Calculated properties

crystal  space group  system  method  remark  result  lab value
Li3YAs2  P-3m1, trigonal  -  PBEsol on HSE06 bands with spin–orbit coupling  -  direction-averaged μ_e at 300 K 143.4 cm²/(V s); μ_n (⊥ c, T = 300 K) 157.5 cm²/(V s); mobility of electrons parallel to the c axis at T = 300 K 115.2 cm²/(V s); hole mobility μ_h at 300 K (averaged over directions) 172.5 cm²/(V s); hole mobility in the ab plane at 300 K 99.13 cm²/(V s); 300 K hole mobility along the crystallographic c axis 319.3 cm²/(V s)  -
In2AlAs3  P3m1, trigonal  -  PBEsol on HSE06 bands with spin–orbit coupling  -  direction-averaged μ_e at 300 K 6566 cm²/(V s); μ_n (⊥ c, T = 300 K) 6717 cm²/(V s); mobility of electrons parallel to the c axis at T = 300 K 6263 cm²/(V s); hole mobility μ_h at 300 K (averaged over directions) 400.0 cm²/(V s); hole mobility in the ab plane at 300 K 541.5 cm²/(V s); 300 K hole mobility along the crystallographic c axis 116.9 cm²/(V s)  -
GaSi2HS  P3m1  -  PBEsol on HSE06 bands with spin–orbit coupling  doubtful  direction-averaged μ_e at 300 K 437.4 cm²/(V s); μ_n (⊥ c, T = 300 K) 481.7 cm²/(V s)  -
LiGaO2  I-42d  -  PBEsol on HSE06 bands with spin–orbit coupling  -  direction-averaged μ_e at 300 K 147.7 cm²/(V s); μ_n (⊥ c, T = 300 K) 145.5 cm²/(V s); mobility of electrons parallel to the c axis at T = 300 K 152.3 cm²/(V s)  -
Sc2Te3  P-3m1  -  PBEsol on HSE06 bands with spin–orbit coupling  -  direction-averaged μ_e at 300 K 73.28 cm²/(V s); μ_n (⊥ c, T = 300 K) 79.76 cm²/(V s); mobility of electrons parallel to the c axis at T = 300 K 60.31 cm²/(V s); hole mobility μ_h at 300 K (averaged over directions) 197.8 cm²/(V s); hole mobility in the ab plane at 300 K 258.5 cm²/(V s); 300 K hole mobility along the crystallographic c axis 76.48 cm²/(V s)  -
MgZn3O4  Cmmm  -2.4% uniaxial strain along [100]  PBEsol on HSE06 bands with spin–orbit coupling  -  direction-averaged μ_e at 300 K 285.9 cm²/(V s); electron mobility μ_e in the loading direction at T = 300 K 297.5 cm²/(V s); average μ_e perpendicular to the stress direction at T = 300 K 280.1 cm²/(V s)  -
wurtzite GaP  P63mc  +2.4% biaxial strain in the (10-10) plane  PBEsol on HSE06 bands with spin–orbit coupling  -  direction-averaged μ_e at 300 K 261.5 cm²/(V s); mean electron mobility in the plane of strain at 300 K 359.7 cm²/(V s); μ_e,⊥(300 K) along the strain-plane normal 65.11 cm²/(V s); hole mobility μ_h at 300 K (averaged over directions) 382.5 cm²/(V s); mean in-plane hole mobility at 300 K (plane of strain) 180.9 cm²/(V s); hole mobility μ_⊥ at 300 K (perpendicular to the strain plane) 785.6 cm²/(V s)  unstrained GaP (F-43m): hole mobility = 150 cm²/(V s) (300 K, handbook's upper value for pure samples); unstrained GaP (zincblende, F-43m): electron mobility = 150 cm²/(V s) (300 K)
SiGe  P4_322, tetragonal  [001] axis strained uniaxially by +1.2%  PBEsol on HSE06 bands with spin–orbit coupling  doubtful  direction-averaged μ_e at 300 K 464.1 cm²/(V s); electron mobility μ_e in the loading direction at T = 300 K 723.8 cm²/(V s); average μ_e perpendicular to the stress direction at T = 300 K 334.2 cm²/(V s); hole mobility μ_h at 300 K (averaged over directions) 1457 cm²/(V s); μ_h along the stress axis at 300 K 1294 cm²/(V s); average hole mobility perpendicular to the stress at 300 K 1539 cm²/(V s)  -
3R-MoTe2  R3m, rhombohedral  under 6 GPa  PBEsol on HSE06 bands with spin–orbit coupling  doubtful  direction-averaged μ_e at 300 K 237.3 cm²/(V s); μ_n (⊥ c, T = 300 K) 200.0 cm²/(V s); mobility of electrons parallel to the c axis at T = 300 K 312.0 cm²/(V s)  -
Sc3InN4  Pmmm  -  PBEsol on HSE06 bands with spin–orbit coupling  -  direction-averaged μ_e at 300 K 380.7 cm²/(V s); mean electron mobility in the plane of strain at 300 K 519.7 cm²/(V s); μ_e,⊥(300 K) along the strain-plane normal 102.7 cm²/(V s); hole mobility μ_h at 300 K (averaged over directions) 153.0 cm²/(V s); mean in-plane hole mobility at 300 K (plane of strain) 130.8 cm²/(V s)  -
ScGaN2  P3m1, trigonal  [1-100] axis strained uniaxially by -3%  PBEsol on HSE06 bands with spin–orbit coupling  -  direction-averaged μ_e at 300 K 855.9 cm²/(V s); electron mobility μ_e in the loading direction at T = 300 K 1013 cm²/(V s); average μ_e perpendicular to the stress direction at T = 300 K 777.4 cm²/(V s); hole mobility μ_h at 300 K (averaged over directions) 29.78 cm²/(V s); μ_h along the stress axis at 300 K 63.55 cm²/(V s); average hole mobility perpendicular to the stress at 300 K 12.89 cm²/(V s)  -
β-GaN  -  -2.4% isotropic strain within the (001) plane  PBEsol on HSE06 bands with spin–orbit coupling  -  direction-averaged μ_e at 300 K 2007 cm²/(V s); mean electron mobility in the plane of strain at 300 K 2017 cm²/(V s); μ_e,⊥(300 K) along the strain-plane normal 1987 cm²/(V s); hole mobility μ_h at 300 K (averaged over directions) 148.7 cm²/(V s); mean in-plane hole mobility at 300 K (plane of strain) 160.8 cm²/(V s); hole mobility μ_⊥ at 300 K (perpendicular to the strain plane) 124.3 cm²/(V s)  GaN (zincblende, F-43m): hole mobility = 40 cm²/(V s) (8e+16 carriers per cm³, p-type, highest measured); unstrained GaN (β, F-43m): electron mobility = 760 cm²/(V s) (300 K, Hall mobility, relatively pure samples)